Calculated properties

Task: estimate the AM05 result for Bi2O2Se [I4/mmm, tetragonal] ([001]–[110] shear strain: +4.5%).
Answer: computed minimum vertical band gap 1.428 eV

Q: What does HSE06 give for K3Na6As2P [Immm, orthorhombic] (ε_biax = +3% in the (010) plane)?
A: The computed minimum vertical band gap is 1.092 eV, the strain-induced change in total energy is 5.675 meV atom⁻¹ and the mean in-plane stress (negative in compression) is 1.191 GPa.

Task: estimate the LDA result for ScAlN2 (scandium aluminum nitride) [R-3m, rhombohedral] (under 2.5 GPa).
Answer: computed minimum vertical band gap 2.431 eV

Task: estimate the DD-RSH-CAM result for Cd5S3Se2 [I-4m2, tetragonal].
Answer: computed minimum vertical band gap 2.168 eV

Task: estimate the TASK result for SrTe (strontium telluride) [P63/mmc, hexagonal] (under 4.5 GPa).
Answer: computed minimum vertical band gap 3.140 eV
Experimentally, SrTe (Fm-3m) at ambient pressure has a smallest direct gap of 3.6 eV (optical spectroscopy).

Task: estimate the HSE06 result for MgCdSTe [R3m, rhombohedral] (ε_biax = -1% in the (0001) plane).
Answer: computed minimum vertical band gap 1.520 eV

Q: What does PBEsol give for Ag2PbBr4 (silver lead bromide) [C2/m, monoclinic] (ε_biax = +1.5% in the (010) plane)?
A: The computed minimum vertical band gap is 2.386 eV.

Q: What does MGGAC give for B3P2Sb [P3m1, trigonal]?
A: The computed minimum vertical band gap is 2.194 eV.

Task: estimate the DD-RSH-CAM result for Rb2PbCd2Se4 (rubidium lead cadmium selenide) [C2/m, monoclinic] (+2% uniaxial strain parallel to [010]).
Answer: computed minimum vertical band gap 3.011 eV

Q: What does mBEEF give for HfSnS4 (hafnium tin sulfide) [P3m1, trigonal] ((0001) plane strained biaxially by +1.5%, remaining dimensions unchanged)?
A: The computed minimum vertical band gap is 2.242 eV.

Q: What does HSE06 give for MgAgGaTe3 (magnesium silver gallium telluride) [Cm, monoclinic]?
A: The computed minimum vertical band gap is 1.055 eV.

Task: estimate the rVV10 result for PbZnS2 (lead zinc sulfide) [Pmn21, orthorhombic] (under 1 GPa) (remark: doubtful: the gap is so narrow that the bands may be crossed or inverted).
Answer: computed minimum vertical band gap 0.769 eV

Q: What does HSE06 give for InGaAl2N4 (indium gallium aluminum nitride) [C2/m, monoclinic] (under 12 GPa)?
A: The computed minimum vertical band gap is 3.936 eV.

Task: estimate the DD-PBE0 result for SnNb2O6 (tin niobium oxide) [C2/c, monoclinic] (ε_biax = -4.5% in the (001) plane).
Answer: computed minimum vertical band gap 2.571 eV

Task: estimate the HSE06 result for Al4CO4 [Cmc21].
Answer: computed minimum vertical band gap 5.297 eV

Task: estimate the PBEsol result for RbLiO (rubidium lithium oxide) [P4/nmm, tetragonal] (at the lattice parameters of KLiO) (remark: doubtful).
Answer: computed minimum vertical band gap 3.177 eV

Q: What does r2SCAN+SOC give for In4GaP4Sb [Imm2, orthorhombic]?
A: The computed minimum vertical band gap is 0.334 eV.

Task: estimate the evGW@r2SCAN result for NaAgF6 [R-3].
Answer: computed minimum vertical band gap 6.797 eV

Q: What does PBE0-1/3 give for LiBa2AgP2 [P-6m2]?
A: The computed minimum vertical band gap is 2.472 eV.

Q: What does HSE06 give for BiGaO3 (bismuth gallium oxide) [Pcca, orthorhombic] (ε_biax = +1.5% in the (010) plane)?
A: The computed minimum vertical band gap is 3.106 eV.

Q: What does TPSSh give for InAlSb2 [P-4m2] (+2% biaxial strain in the (001) plane)?
A: The computed minimum vertical band gap is 1.049 eV.

Task: estimate the r2SCAN+D3(BJ)-ATM result for CaTlO6Cl [P312, trigonal].
Answer: computed minimum vertical band gap 1.450 eV

Q: What does DD-r2SCANH give for Be2Cd2ZnHgS6 [Cm, monoclinic]?
A: The computed minimum vertical band gap is 2.803 eV.

Task: estimate the HSE06 result for SrNiF6 (strontium nickel fluoride) [R-3m, rhombohedral] (under 16 GPa).
Answer: computed minimum vertical band gap 4.062 eV

Task: estimate the LDA (VWN) result for Sr2AuO2Br [R-3m, rhombohedral] (at the lattice parameters of Ba2AuO2Br).
Answer: computed minimum vertical band gap 2.429 eV

Task: estimate the r2SCAN result for Ca3Hf2O7 (calcium hafnium oxide) [I4/mmm, tetragonal].
Answer: computed minimum vertical band gap 4.375 eV

Q: What does TASK give for Sb4AlNAs4 [I-4, tetragonal] (+0.5% uniaxial strain parallel to [110]) (remark: doubtful: the gap is so narrow that the bands may be crossed or inverted)?
A: The computed minimum vertical band gap is 0.331 eV.

Q: What does HSE06 give for Pb4Se3Te [R3m, rhombohedral]?
A: The computed minimum vertical band gap is 1.763 eV.

Task: estimate the rSCAN result for InAl2As2Sb [Pm, monoclinic].
Answer: computed minimum vertical band gap 0.582 eV

Q: What does HSE06 give for GeBi4Te7 [P-3m1, trigonal] ((0001) plane strained biaxially by -3%, remaining dimensions unchanged)?
A: The computed minimum vertical band gap is 0.940 eV.
When unstrained GeBi4Te7 (P-3m1) is measured, the band gap is 0.21 eV (electrical resistivity).

Task: estimate the HSE06+D3(BJ) result for orthorhombic SiSe2.
Answer: computed minimum vertical band gap 2.926 eV

Q: What does PBEsol give for Pb3MgSe2Te2 [R3m, rhombohedral] (ε_biax = +1% in the (10-10) plane)?
A: The computed minimum vertical band gap is 0.557 eV.